r2SCAN shifted to the HSE06 gap run on Ra2AcOsO6 (space group Fm-3m, No. 225) finished: refractive index n (λ → ∞) = 2.17, clamped-ion dielectric permittivity ε(∞) = 4.72, n(589 nm) = 2.29, absorption threshold for vertical transitions at α = 1 μm⁻¹ = 2.85 eV, theoretical absorption onset energy minus bandgap = 0.72 eV, absorption threshold for vertical transitions at α = 10 μm⁻¹ = 2.93 eV
r2SCAN meta-GGA run on Sc4GaGeC2 (space group P-6m2, No. 187) finished: ε′(633 nm) = -2.4, absorptive part ε2 of the complex permittivity for 633 nm light = 15
HSE06 hybrid DFT run on Ag2MnAuCl6 (space group P1) finished: theoretical energy gap = 0.1 eV
r2SCAN+rVV10 run on C18H26CuN4O4 (space group P-1, No. 2) finished: electron m* (∥ b) = 18 m_e
r2SCAN+U+rVV10 run on Li2WBr6 (space group R-3, No. 148) finished: W 5d orbital occupancy per atom = 4.3, Br 4p orbital occupancy per atom = 5.4, centroid of the occupied Br 4p PDOS (E_VBM = 0) = -2.15 eV
r2SCAN meta-GGA run on BaAuGa2Ge (space group P4mm, No. 99) finished: Bader partial charge averaged over Ba sites = 1.27 e, Bader partial charge averaged over Au sites = -1.03 e, Bader partial charge averaged over Ga sites = -0.03 e, Bader partial charge averaged over Ge sites = -0.18 e
r2SCAN+U run on CsFe3(SeO3)2F6 (space group P-3m1) finished: Curie temperature TC = 120 K, TMF = 355 K, paramagnetic Curie temperature θp = -440 K, total magnon bandwidth W_mag = 57 meV
r2SCAN+rVV10 run on ordered Cs0.4Na0.6Br (space group C2/m, No. 12) finished: mh* (4° from c) = 1.1 m_e, hole effective mass along the b axis = 12 m_e, hole effective mass mh* at 4° from the (100) normal = 24 m_e
r2SCAN meta-GGA run on MnPd3Ag (space group P2_1/m, No. 11) finished: average Bader volume per Mn atom = 11.3 Å³, average Bader volume per Pd atom = 16.7 Å³, average Bader volume per Ag atom = 15.7 Å³
r2SCAN+SOC run on BaGe(SO4)2 (space group R-3m, No. 166) finished: spin-splitting energy ΔE (VB) = 0.00 meV, linear spin-splitting coefficient for holes = 0.00 eV Å, CB spin splitting = 0.00 meV, SOC-induced spin-splitting parameter α (conduction band) = 0.00 eV Å
r2SCAN+SOC run on Ca2BiFeO6 (space group C2/m, No. 12) finished: magnetocrystalline anisotropy constant = 0.19 MJ/m³, anisotropy energy E_ani = 0.15 meV per magnetic atom
r2SCAN meta-GGA run on CaMg7Cu5 (space group Imm2, No. 44) finished: modulus of elasticity in shear = 27.1 GPa, Young's modulus = 70.8 GPa, Poisson ratio = 0.31, ρ_calc = 3.80 g/cc, K = 61.1 GPa, elastic anisotropy index Aᵁ = 1.4
r2SCAN+rVV10 run on Sr6Se5 (space group C2/m, No. 12) finished: Se 4p orbital occupancy per atom = 5.4, centroid of the occupied Se 4p PDOS (E_VBM = 0) = -3.51 eV
r2SCAN shifted to the HSE06 gap run on CaCeF6 (space group Fm-3m, No. 225) finished: refractive index n (λ → ∞) = 1.41, clamped-ion dielectric permittivity ε(∞) = 1.98, n(589 nm) = 1.42, Abbe number = 44, absorption threshold for vertical transitions at α = 1 μm⁻¹ = 5.74 eV, theoretical absorption onset energy minus bandgap = 0.20 eV
r2SCAN meta-GGA run on Ba3CaBi2O9 (space group P-3m1, No. 164) finished: effective mass of conduction electrons within the a–b plane = 0.24 m_e, electron effective mass along c = 0.29 m_e
r2SCAN meta-GGA run on URhGa (space group P-62m, No. 189) finished: total magnetic moment per atom = 0.0 μ_B/atom; vs measured: saturation moment per atom 0.3667 μB (hexagonal ZrNiAl-type, single crystal, 2 K, SQUID magnetometry)
r2SCAN+U run on LiBaCoF6 (space group P2_1/c, No. 14) finished: hole effective mass along the b axis = 32 m_e, effective mass of holes at 2° to the a-axis = 35 m_e
r2SCAN+rVV10 run on Cs2LiRuI6 (space group P-3m1, No. 164) finished: density-of-states mass of conduction electrons = 6.9 m_e, NC (300 K) = 4.6e+20 per cm³, ΔE to next CB (same spin) = 0.76 eV, hole mass = 5.4 m_e, density-of-states mass md* for holes = 5.9 m_e, effective density of states in the valence band at 300 K = 3.6e+20 per cm³
r2SCAN meta-GGA run on Ti6ZnAl2 (space group C2/m, No. 12) finished: compression modulus = 119 GPa
r2SCAN meta-GGA run on calcium metaborate-I finished: Eg (r2SCAN, no SOC) = 5.97 eV
r2SCAN+SOC run on RbCaAsO4 (space group Cmcm, No. 63) finished: spin-splitting energy ΔE (VB) = 0.00 meV, linear spin-splitting coefficient for holes = 0.00 eV Å, CB spin splitting = 0.00 meV, SOC-induced spin-splitting parameter α (conduction band) = 0.00 eV Å
r2SCAN+rVV10 run on InUBr6 (space group C2/m, No. 12) finished: hole mass along an axis tilted 3° from [101] = 0.73 m_e, hole mass along an axis tilted 7° from [10−1] = 1.8 m_e, hole effective mass along the b axis = 23 m_e
r2SCAN meta-GGA run on Zn4B2S6O25 (space group P-3) finished: O 2p orbital occupancy per atom = 4.9, centroid of the occupied O 2p PDOS (E_VBM = 0) = -3.29 eV
r2SCAN+rVV10 run on SrTeSe2 (space group Cmc2_1, No. 36) finished: volume = 31 Å3/atom